Compound; Space group; System; Theory; Remark; Calculated band gap [eV]; experiment
MgCd₃SSe₃; Cm; -; HSEsol; -; 1.88; -
Ti₄AuZnC₂; P6̄m2; (112̄0) facet, film thickness 7.6 Å; DFT-LDA; -; 0.00; -
LiAuC₂; P6̄m2; -; GGA-PBEsol; -; 1.12; -
CaZn₂AlSi; I4̄m2; (100) facet, film thickness 8.0 Å; HSE; -; 0.00; -
YbZnSn; P6₃mc; (112̄0) facet, film thickness 9.2 Å; r²SCAN; -; 0.00; bulk YbZnSn (P63mc): band gap 0 eV (metallic, no gap)
InAu2SbBi2; -; (11-20) film, about 9 Å thick (on the ordered crystal's own axes), with Sn for the outermost In; HSE; -; 0.00; -
Zr₃Au; P4/mmm; (110) facet, film thickness 4.5 Å; HSE; -; 0.00; bulk Zr3Au (Pm-3n): band gap 0 eV (a metal, no gap)
La₂RuRh₃Si₂P₂; C2; -; GGA-PBEsol; -; 0.00; -
CoPTe; P2₁3; (001) facet, film thickness 5.8 Å; DFT-LDA; doubtful: the gap is so narrow that the bands may be crossed or inverted; 0.09; -
HgTl; Pm3̄m; (110) facet, film thickness 8.0 Å; HSE03+SOC; -; 0.00; -
FePtPdNi; R3m; (112̄0) facet, film thickness 8.0 Å; HSE; -; 0.00; -
ScAu₃; Pmmn; (001) facet, film thickness 5.0 Å; LDA (VWN); -; 0.00; -
BaSrW₂O₈; I4̄m2; (100) facet, film thickness 11.8 Å; HSE; -; 6.06; -
MgZn₂Se₂Te; Cm; (010) facet, film thickness 4.2 Å; HSE; -; 3.57; -
Ca₂Au₆Sb; P3̄m1; (101̄0) facet, film thickness 22.0 Å; HISS; -; 0.00; -
ZrW2O8; C2/m; -; HSE06+D3(BJ); -; 4.91; ZrW2O8 (P213): band gap 4.0 eV